## monoclinic LiAsTeS (space group P2$_1$/m)
r2SCAN+D4 results
net spin moment: 0.00 Bohr magnetons per atom

## triclinic Ni$_4$Na$_3$O$_8$ (space group P1), pH: 14
a Pourbaix diagram (r2SCAN+U, with tabulated energies of ions and oxides) results
ΔG$_{pbx}$ (pH 14, 1.6 V): 0.12 eV/atom
fraction of non-O, non-H atoms dissolved or released as gas at pH 14 and 1.6 V: 24 %
volume of oxygen-bearing solid decomposition products relative to the original volume at 1.6 V and pH 14: 1.0

## tetragonal ZnBa$_2$Br$_4$F$_2$ (space group P-4m2)
r²SCAN results
average volume per atom: 27.1 A^3/atom

## monoclinic Ni$_3$Te$_4$ (space group C2/m)
r²SCAN results
average volume per atom: 20.4 A^3/atom

## tetragonal Fe$_2$Sr$_3$O$_5$Cl$_2$ (space group I4/mmm)
r2SCAN+U+rVV10 results
maximum local moment m$_{max}$: 3.75 μ_B
net magnetization: 0.00 T
energy advantage of parallel spin alignment over the best alternative arrangement: -304 meV per magnetic atom
measured: ordered moment 4.4 μB (for Fe, neutron powder diffraction at low temperature)

## tetragonal Ni$_8$P (space group I4/mmm)
PBE results
net spin moment: 0.29 Bohr magnetons per atom

## V-phase AlSc$_2$Si$_2$
r²SCAN results
modulus of elasticity in shear: 80 GPa
modulus of elasticity: 193 GPa

## orthorhombic CrCs$_2$O$_3$ (space group Cmcm)
r2SCAN+U results
maximum local moment m$_{max}$: 1.42 μ_B
net magnetization: 0.00 T
energy advantage of parallel spin alignment over the best alternative arrangement: -69 meV per magnetic atom

## triclinic Cs$_3$NiO$_6$ (space group P-1)
r2SCAN+U results
calculated minimum direct band gap: 0.72 eV

## HgPt2Se3 (space group P-3m1)
r2SCAN+rVV10 results
net spin moment: 0.00 Bohr magnetons per atom

## monoclinic VTiY$_2$O$_6$ (space group P2$_1$/c)
PBE results
maximum local moment m$_{max}$: 1.79 μ_B
net magnetization: 0.00 T
energy advantage of parallel spin alignment over the best alternative arrangement: -13 meV per magnetic atom

## rhombohedral IrTe$_6$I$_3$ (space group R-3c)
r2SCAN+rVV10 results
calculated energy band gap: 0.99 eV

## trigonal Co$_2$CuO$_3$ (space group P-3m1)
r2SCAN+U results
density ρ: 6.42 g/cm3
energy above the convex hull of competing phases: 111 meV atom⁻¹
density of states at the Fermi level: 0.09 per eV per atom

## cubic Rh$_3$Ru$_4$Sc$_9$ (space group Pm-3m)
r²SCAN results
density ρ: 6.79 g/cm3
cohesive energy per atom: 5.54 eV/atom
density of states at the Fermi level: 0.56 per eV per atom

## BiSnI2 (space group R-3m)
r2SCAN+rVV10 results
average volume per atom: 39.6 A^3/atom

## PdPtBr4 (space group C2/c)
r2SCAN+rVV10 results
formation enthalpy: -0.35 eV/atom

## HfMoP (space group P-62m)
r²SCAN results
average volume per atom: 15.6 A^3/atom

## TlSb2O6 (space group P-31m)
r²SCAN results
density ρ: 6.79 g/cm3
cohesive energy per atom: 4.07 eV/atom

## cubic Os$_4$Cu$_3$CeO$_{12}$ (space group Im-3)
r2SCAN+U results
net spin moment: 0.44 Bohr magnetons per atom

## rhombohedral CeB$_2$C (space group R-3m), temperature: 3200
PET-OMat, by classical dynamics at 300 K results
linear thermal expansion coefficient at room temperature from molecular dynamics with a universal interatomic potential: 8.9 ×10⁻⁶ K⁻¹

## tetragonal potassium monoxide (space group I4/m)
HSE06 results
calculated energy band gap: 1.12 eV

## tetragonal Cr$_2$In$_2$O$_7$ (space group I-4)
r2SCAN+U results
average volume per atom: 10.8 A^3/atom

## KRuF6 (space group R-3m)
r2SCAN linear response, Monte Carlo results
T_N (linear response): 7 K

## monoclinic FeLiSi$_2$O$_6$ (space group P2$_1$/c)
r2SCAN+U results
net spin moment: 0.00 Bohr magnetons per atom